First-principles data

crystal & space group & system & method & remark & result & lab value \\
\hline
antiparallel-stacked HfSe2 bilayer in the AbC AcB configuration & - & +2% equibiaxial strain, bottom-up stacking notation, uppercase anions & rev-vdW-DF2 with spin-orbit coupling & not checked against measurements & calculated band gap 0.5 eV & - \\
barium-doped ZrO2 in the polar Pca2_1 phase, Ba on 3.12% of cation sites with compensating V_O on 1.56% of O sites & - & epitaxial constraint: polar phase (001), biaxial strain 0%, orientation of lowest energy for this phase, 1 SQS, Zr31BaO63 & HSE06 on r²SCAN+rVV10 geometries & not checked against measurements & calculated band gap (counting any defect levels) 5.3 eV & - \\
PbSnO3 & R3c & - & HSE06 on r²SCAN+rVV10 geometries & - & calculated band gap 2.9 eV & PbSnO3 (Fd-3m): band gap = 2.8 eV (powder, UV-vis diffuse reflectance) \\
vdW bilayer with a WSe2 lower layer and a WSSe upper layer (inner Se, central W, outer S) stacked AbA CaC & - & stacking notation starts at the bottom, capitals mark anions, common in-plane lattice imposed on the layers & HSE06 on r²SCAN+rVV10 geometries & not checked against measurements & calculated band gap 1.9 eV & - \\
ferroelectric perovskite CdTiO3 & Pna21 & - & DD-PBE0 on r²SCAN+rVV10 geometries & - & calculated band gap 3.7 eV & CdTiO3 (phase not stated): band gap = 2.8 eV \\
rocksalt-structured Ga0.75Sc0.25N with substitutional Al at a cation fraction of 8.33% & - & fully relaxed, single Ga32Sc12Al4N48 SQS & PBEsol & the same calculation in HSE06 missed its lab check & calculated band gap (counting any defect levels) 1.6 eV & - \\
wurtzite Al0.67Sc0.33N with La on 16.7% of the cation sites & - & (0001) film at 0% biaxial strain, one quasi-random Al24Sc16La8N48 cell & LDA & the same calculation in HSE06 missed its lab check & calculated band gap (counting any defect levels) 2.1 eV & - \\
AbA–CbC bilayer heterostructure with MoSe2 beneath H-MoSTe (atomic planes Te, Mo, S from the top down) & - & stacking notation starts at the bottom, capitals mark anions, common in-plane lattice imposed on the layers & LDA & not checked against measurements & calculated band gap 0.3 eV & - \\
wurtzite GaN with Mg on 12.5% of the cation sites and Si on 12.5% of the cation sites & - & stress-free, one quasi-random Ga36Mg6Si6N48 cell & HSE06 & this method missed its lab check & calculated band gap (counting any defect levels) 3.0 eV & - \\
zinc blende GaN with Zn on 16.7% of the cation sites and Ti on 16.7% of the cation sites & - & stress-free, one quasi-random Ga32Zn8Ti8N48 cell & HSE06 on r²SCAN+rVV10 geometries & this method missed its lab check & calculated band gap (counting any defect levels) 2.9 eV & - \\
perovskite SrTiO3 with 2 La for Sr and 1 Sr vacancy in 4 formula units & - & lowest arrangement found, stress-free, space group Amm2 & DD-PBE0 on r²SCAN+rVV10 geometries & not checked against measurements & calculated band gap 3.6 eV & - \\
wurtzite Ga0.75Sc0.25N doped with 16.7% Gd on the cation sites & - & fully relaxed, single Ga28Sc12Gd8N48 SQS & HSE06 on r²SCAN+rVV10 geometries & this method missed its lab check; 4f levels left out & calculated band gap (counting any defect levels) 3.3 eV & - \\
polar o-phase of ZrO2 (Pca2_1) with Sn substituting 3.12% of the cations and 1.56% of the O sites left vacant without charge compensation & - & fully relaxed, single Zr31SnO63 SQS & HSE06 & not checked against measurements & calculated band gap (counting any defect levels) 3.6 eV & - \\
P21/c Hf0.5Zr0.5O2 with 12.5% of the cations replaced by Ce & - & fully relaxed, single Hf14Zr14Ce4O64 SQS & HSE06 & not checked against measurements & calculated band gap (counting any defect levels) 4.1 eV & - \\
polar orthorhombic (Pca21) Hf0.5Zr0.5O2 with Mg on 3.12% of the cation sites and compensating vacancies on 1.56% of the O sites & - & (111) film at +2% biaxial strain, one quasi-random Zr16Hf15MgO63 cell, lowest unconstrained path found for polarization reversal in 32 formula units & HSE06 on r²SCAN+rVV10 geometries & the saddle is unconfirmed & calculated band gap (at the transition state) 5.7 eV & - \\
polar orthorhombic (Pca21) HfO2 with La on 6.25% of the cation sites, Ce on 3.12% of the cation sites and compensating vacancies on 1.56% of the O sites & - & stress-free, one quasi-random Hf29La2CeO63 cell & r²SCAN+rVV10 & not checked against measurements & calculated band gap (counting any defect levels) 2.4 eV & - \\